BaI₂ (barium diiodide) [Fm3̄m] by DFT (PBE) -> compression modulus 19 GPa
Ga₂AlP₃ [I4̄m2] by DFT (PBE) -> compression modulus 79 GPa
Cr4GaSiC2 [P-6m2] by PET-OMat-S (machine-learned potential) -> compression modulus 183 GPa
ScInN₂ [P3m1] by PET-OMat-S (machine-learned potential) -> compression modulus 177 GPa
AlScCl₆ [R3] by PET-OMat-S+D3(BJ) (machine-learned potential) -> compression modulus 19 GPa
TaMo₂Co₈Ni [Pmm2] by MACE-MPA-0 (machine-learned potential) -> compression modulus 231 GPa
Mg₂Si (dimagnesium silicide) [Fm3̄m] by DFT (PBE) -> compression modulus 55 GPa; vs expt.: bulk modulus = 55 GPa
Ag5NS4Cl2 [Amm2] by DFT (PBEsol) -> compression modulus 63 GPa
Hg₂SeS [P4̄m2] by PBEsol+D3(BJ) -> compression modulus 61 GPa
Sr₂LaTaO₆ [R3̄] by SevenNet-l3i5 (machine-learned potential) -> compression modulus 116 GPa
PtAs₂ (platinum diarsenide) [Pa3̄] by DFT (r2SCAN) -> compression modulus 154 GPa; vs expt.: bulk modulus = 224 GPa (cubic pyrite, powder, synchrotron X-ray diffraction in diamond anvil cell)
CdZn₃O₄ [P3m1] by DFT (PBEsol) -> compression modulus 131 GPa
TiGeO₄ [Cmmm], lattice parameters set to SnGeO₄ values by DFT (PBEsol) -> compression modulus 158 GPa
Ta6HfSiC4 [P-6m2] by MACE-MPA-0 (machine-learned potential) -> compression modulus 262 GPa
Ga₅AlN₆ [Cm] by PET-OMAD-S (machine-learned potential) -> compression modulus 185 GPa
Al₂Ni [Fm3̄m] by MACE-MPA-0 (machine-learned potential) -> compression modulus 108 GPa
Pb₂AlNbO₆ [P4/mmm] by SevenNet-0 (machine-learned potential) -> compression modulus 169 GPa
SnHf2SiO8 [Cmm2] by SevenNet-0+D3(BJ) (machine-learned potential) -> compression modulus 224 GPa
InGaB₂N₄ [P3m1] by PET-OMAD-S (machine-learned potential) (remark: doubtful: the cell is unstable against strain in DFT) -> compression modulus 207 GPa
ZrC [Fm-3m], on the lattice of TaC by PET-MAD-S 1.6 (machine-learned potential) -> compression modulus 381 GPa; vs expt.: unstrained ZrC (NaCl type (B1), Fm-3m): bulk modulus = 214.2 GPa (298 K, porous sample, density 6.118 g/cm3)
TiSiC₂ [P3m1] by DFT (PBE) -> compression modulus 182 GPa
Ta₃W₃C₄ [P3m1] by MACE-MPA-0 (machine-learned potential) -> compression modulus 322 GPa
TaAlCo4 [F-43m] by MACE-MPA-0 (machine-learned potential) -> compression modulus 218 GPa
Hf3Zr2Se10 [P-3m1] by PBE+D3(BJ) -> compression modulus 37 GPa
AgCuIn [P3m1] by MACE-MPA-0 (machine-learned potential) -> compression modulus 70 GPa
CuCdSe2 [R3m] by PET-OMat-S (machine-learned potential) -> compression modulus 52 GPa
Ag₂Cu₂Al [Immm] by EAM (force field) -> compression modulus 121 GPa
In4GaP2As3 [R3m] by PET-MAD-S 1.6 (machine-learned potential) -> compression modulus 61 GPa
GaAl₂N₃ [I4̄m2] by PBE+D3(BJ) -> compression modulus 191 GPa
AuAg₂Sn [Ama2] by SevenNet-l3i5 (machine-learned potential) -> compression modulus 69 GPa
Al₃PAsSb [P3m1] by DFT (PBE) -> compression modulus 63 GPa
ZrPd5 [F-43m] by PET-OMat-S (machine-learned potential) -> compression modulus 159 GPa